Calculated properties

compound  symmetry  measured  method  volume per atom [A^3/atom]
cubic BaZrO3  Pm-3m  volume = 14.73 Å³/atom (diffraction)  r2SCAN+rVV10  15
ScCrO3  R-3  -  r2SCAN  11
sodium dysprosium selenide NaDySe2  R-3m  -  r2SCAN+rVV10  25
LaZn3Ge  Cmcm  -  r2SCAN+rVV10  19